DFT results

Hf1 O4 Sn1 (Cmmm), (001) in-plane biaxial strain of +1.6%
functional: CHGNet 0.3.0+D3(BJ) (machine-learned potential)
remark: without LO-TO splitting
highest phonon wavenumber at q = 0 (without LO–TO splitting): 662 cm^-1

Au6 Cd1 Li1 (P4/mmm)
functional: SevenNet-0 (machine-learned potential)
remark: without LO-TO splitting
highest phonon wavenumber at q = 0 (without LO–TO splitting): 291 cm^-1

hafnium germanate (Cmmm)
functional: DFT-PBEsol
remark: without LO-TO splitting
highest phonon wavenumber at q = 0 (without LO–TO splitting): 800 cm^-1

Sb1 Sc3 Se1 Te5 (Cm)
functional: PET-OMAD-S (machine-learned potential)
remark: without LO-TO splitting
highest phonon wavenumber at q = 0 (without LO–TO splitting): 252 cm^-1

Hf2 N5 Ta3 (Amm2)
functional: MACE-MPA-0 (machine-learned potential)
remark: without LO-TO splitting
highest phonon wavenumber at q = 0 (without LO–TO splitting): 482 cm^-1

Be1 Cd3 S3 Se1 (P3m1)
functional: PET-MAD-S 1.6 (machine-learned potential)
remark: without LO-TO splitting
highest phonon wavenumber at q = 0 (without LO–TO splitting): 546 cm^-1

MoS2, sheet
functional: DFT-PBEsol
remark: without LO-TO splitting
highest phonon wavenumber at q = 0 (without LO–TO splitting): 473 cm^-1

ZnInAlO4 (R3m)
functional: SevenNet-0 (machine-learned potential)
remark: without LO-TO splitting
highest phonon wavenumber at q = 0 (without LO–TO splitting): 642 cm^-1

zinc silicon nitride (P3m1), -0.8% [1$\bar{1}$00] uniaxial strain
functional: DFT-PBEsol
remark: without LO-TO splitting
highest phonon wavenumber at q = 0 (without LO–TO splitting): 1003 cm^-1

As2 Li1 Sn1 Tl1 (P$\bar{4}$m2)
functional: MACE-MPA-0 (machine-learned potential)
remark: without LO-TO splitting
highest phonon wavenumber at q = 0 (without LO–TO splitting): 267 cm^-1

SiC (P63/mmc), +1% uniaxial strain along [11-20]
functional: CHGNet 0.3.0 (machine-learned potential)
remark: without LO-TO splitting
highest phonon wavenumber at q = 0 (without LO–TO splitting): 665 cm^-1
lab value: unstrained SiC (3C (zinc blende), F-43m): highest zone-centre phonon 797.5 cm⁻¹ (292 K, FTIR reflectance)

Ba1 O1 S1 Sr1 (P4/mmm)
functional: MACE-MPA-0+D3(BJ) (machine-learned potential)
remark: without LO-TO splitting
highest phonon wavenumber at q = 0 (without LO–TO splitting): 228 cm^-1

strontium titanium trioxide (R3m)
functional: DFT-PBE
remark: without LO-TO splitting
highest phonon wavenumber at q = 0 (without LO–TO splitting): 548 cm^-1
lab value: SrTiO3 (cubic perovskite, Pm-3m): highest zone-centre phonon 546 cm⁻¹ (earlier experimental reports)

Mo1 S1 Se1, two-dimensional crystal, +2% in-plane biaxial strain
functional: DFT-PBE
remark: without LO-TO splitting
highest phonon wavenumber at q = 0 (without LO–TO splitting): 419 cm^-1

diantimony tritelluride (R$\bar{3}$m), ε$_{biax}$ = -1.5% in the (0001) plane, all other strains zero
functional: PBE+D3(BJ)
remark: without LO-TO splitting
highest phonon wavenumber at q = 0 (without LO–TO splitting): 173 cm^-1
lab value: unstrained Sb2Te3 (rhombohedral, R-3m): highest zone-centre phonon 165 cm⁻¹ (Raman spectroscopy)

B2 iron monoaluminide, +2% axial strain along [001] at fixed cross-section
functional: EAM (force field)
remark: without LO-TO splitting
highest phonon wavenumber at q = 0 (without LO–TO splitting): 253 cm^-1

platinum disulphide (P$\bar{3}$m1), -0.8% [1$\bar{1}$00] uniaxial strain
functional: PBE+D3(BJ)
remark: without LO-TO splitting
highest phonon wavenumber at q = 0 (without LO–TO splitting): 333 cm^-1
lab value: PtS2 (P-3m1): highest zone-centre phonon 343 cm⁻¹ (film, Raman)

Al1 Lu1 O3 (P3m1)
functional: DFT-PBEsol
remark: without LO-TO splitting
highest phonon wavenumber at q = 0 (without LO–TO splitting): 747 cm^-1

cubic perovskite RbZnF3 (Pm-3m)
functional: DFT-PBE
remark: without LO-TO splitting
highest phonon wavenumber at q = 0 (without LO–TO splitting): 344 cm^-1

As1 Ba1 F1 Hg1 (P4/nmm)
functional: DFT-PBEsol
remark: without LO-TO splitting
highest phonon wavenumber at q = 0 (without LO–TO splitting): 238 cm^-1

Cu3 Nb1 O4 (P$\bar{4}$3m)
functional: MACE-MPA-0+D3(BJ) (machine-learned potential)
remark: without LO-TO splitting
highest phonon wavenumber at q = 0 (without LO–TO splitting): 690 cm^-1

TiV2Si6 (C222)
functional: DFT (LDA)
remark: without LO-TO splitting
highest phonon wavenumber at q = 0 (without LO–TO splitting): 435 cm^-1

RbInZr2O6 (I-42m), at 6 GPa
functional: revPBE
remark: without LO-TO splitting
highest phonon wavenumber at q = 0 (without LO–TO splitting): 771 cm^-1

Ag1 Cu3 Zr2 (P3m1)
functional: SevenNet-0 (machine-learned potential)
remark: without LO-TO splitting
highest phonon wavenumber at q = 0 (without LO–TO splitting): 217 cm^-1